First-principles data

When orthorhombic tridymite (SiO<sub>2</sub>) (C222<sub>1</sub>) is calculated with PBE, the lattice constant a is 5.045 Å, the cell length b is 8.924 Å, the cell parameter along the c axis is 8.379 Å, the D<sub>calc</sub> is 2.116 g/cm3, the mean NN distance is 1.620 Å and the shortest Si nearest-neighbour distance is 1.616 Å. Measurements on SiO2 (C2221) find a = 5.034, b = 8.755, c = 8.212 Å (diffraction, on the paper's own axes) and a density of 2.26 g/cm³ (α-tridymite). When MgCd3S2Se2 (Cm) (-2% biaxial strain in the (001) plane) is calculated with PBEsol, the computed direct band gap is 0.932 eV. When chalcopyrite CdGeAs<sub>2</sub> (I-42d) (+1.5% biaxial strain in the (001) plane, other dimensions held) is calculated with PBEsol (remark: without LO-TO splitting), the highest Γ-point phonon frequency is 251 cm-1. Experiment gives unstrained CdGeAs2 (I-42d) a highest zone-centre phonon of 273.7 cm⁻¹ (room-temperature micro-Raman). When AlB2-type NbB<sub>2</sub> is calculated with PBE, the electronic density of states near the Fermi level (within about 0.2 eV) is 0.345 states/eV per atom, the mean carrier speed at the Fermi energy is 8.115 10⁵ m/s, the G<sub>VRH</sub> is 205.8 GPa, the polycrystalline Young's modulus (Hill) is 498.6 GPa, the elastic modulus C<sub>11</sub> is 592.5 GPa and the elastic modulus C<sub>12</sub> is 120.0 GPa. In the lab, it shows a Young's modulus of 637 GPa (298 K). When ScGaN2 (P4/mmm) (at 6 GPa) is calculated with PBE, the G<sub>VRH</sub> is 143.2 GPa, the polycrystalline Young's modulus (Hill) is 351.9 GPa, the elastic modulus C<sub>11</sub> is 436.1 GPa, the elastic modulus C<sub>12</sub> is 80.51 GPa, the elastic modulus C<sub>13</sub> is 138.4 GPa and the elastic modulus C<sub>33</sub> is 357.7 GPa. We ran PBEsol on YSc<sub>2</sub>GaN<sub>4</sub> (I4/mmm) and found that its elastic modulus C<sub>13</sub> is 135.3 GPa, its elastic modulus C<sub>33</sub> is 384.1 GPa and its elastic modulus C<sub>44</sub> is 128.6 GPa. We ran rev-vdW-DF2 on MoVSe4 (P-6m2) (on the lattice of MoVS4) and found that its mean NN distance is 2.468 Å and its mean Se-site bond distance (CN = 3) is 2.468 Å. When TaSiC<sub>2</sub> (P6<sub>3</sub>mc) is calculated with PET-OMat-S (machine-learned potential), the cell volume per atom is 12.4 Å^3/atom.